Computed values

Ba1 O5 Ru1 Sn1 (space group P-1) by r²SCAN -> mean atomic volume 14 A^3/atom
Au2 O4 Sr3 (space group P-1) by r²SCAN -> mean atomic volume 20 A^3/atom
Ge2 Hf1 N4 (space group C2/m) by r²SCAN -> mean atomic volume 12 A^3/atom
Ge1 Lu1 Mo1 (space group I4/mmm) by r²SCAN -> mean atomic volume 19 A^3/atom
Co3 Ga3 Zn1 (space group Pmc2_1) by r²SCAN -> mean atomic volume 13 A^3/atom
Cu2 Ru1 S3 (space group C2/m) by r2SCAN+rVV10 -> mean atomic volume 16 A^3/atom
O6 Sn1 Sr2 W1 (space group Cmc2_1) by r²SCAN -> mean atomic volume 18 A^3/atom
Cu1 Ge4 Ni1 Pt2 (space group P2/m) by r2SCAN+rVV10 -> mean atomic volume 16 A^3/atom
ordered K0.75Li0.25Ge (space group Pnma) by r²SCAN -> mean atomic volume 29 A^3/atom
Li3FeN2 (space group Ia-3) by HSE06 -> mean atomic volume 9 A^3/atom
C1 Sb7 (space group Fmmm) by r2SCAN+rVV10 -> mean atomic volume 27 A^3/atom
S5 Te2 (space group C2) by r2SCAN+rVV10 -> mean atomic volume 28 A^3/atom
Ag2 O4 Sc1 Y1 (space group R-3m), NSP calculation by r²SCAN -> mean atomic volume 15 A^3/atom
Mn8Si (space group P21/m) by r²SCAN -> mean atomic volume 13 A^3/atom
Ca1 Co5 Mn2 (space group P6_3/mmc) by r²SCAN -> mean atomic volume 14 A^3/atom
As4 La2 Sr3 (space group Cmcm) by r²SCAN -> mean atomic volume 32 A^3/atom
fluorite-type AuGa2 by r²SCAN -> mean atomic volume 19 A^3/atom [experiment: volume 18.57 Å³/atom (diffraction)]
O5 Y2 Zn2 (space group Pnma) by r²SCAN -> mean atomic volume 13 A^3/atom
Cs1 Fe2 P4 (space group I4/mmm) by r²SCAN -> mean atomic volume 19 A^3/atom
Cu1 O5 Sm2 Y1 (space group P-6m2) by r²SCAN -> mean atomic volume 16 A^3/atom
Ge1 N3 Ta1 (space group P2_1/m) by r²SCAN -> mean atomic volume 12 A^3/atom
TiV2O4 (space group Fmm2) by r2SCAN+U -> mean atomic volume 11 A^3/atom
Br3 Mg2 P1 Sn1 (space group P-3m1) by r2SCAN+rVV10 -> mean atomic volume 25 A^3/atom
FeSe2 (space group P-3m1) by r2SCAN+rVV10 -> mean atomic volume 19 A^3/atom [experiment: FeSe2 (Pnnm): volume 16.61 Å³/atom (diffraction)]
Ag3 O3 Sb1 (space group R3c) by r2SCAN+rVV10 -> mean atomic volume 15 A^3/atom
O6 Ru1 Y2 (space group Pbca) by r²SCAN -> mean atomic volume 13 A^3/atom
Sc2Fe3Si (space group P63/mmc) by PBEsol -> mean atomic volume 14 A^3/atom
Cu4 Mg1 O3 (space group P-4m2) by r²SCAN -> mean atomic volume 11 A^3/atom
YMn2Cm2O4NCl2 (space group P-4m2) by r²SCAN -> mean atomic volume 17 A^3/atom
S3 Sb4 (space group R-3m) by r2SCAN+rVV10 -> mean atomic volume 26 A^3/atom
Fe1 Mn3 Nb2 (space group P6_3/mmc) by r²SCAN -> mean atomic volume 14 A^3/atom
MgRu3Sb3 (space group P-4) by r2SCAN+rVV10 -> mean atomic volume 19 A^3/atom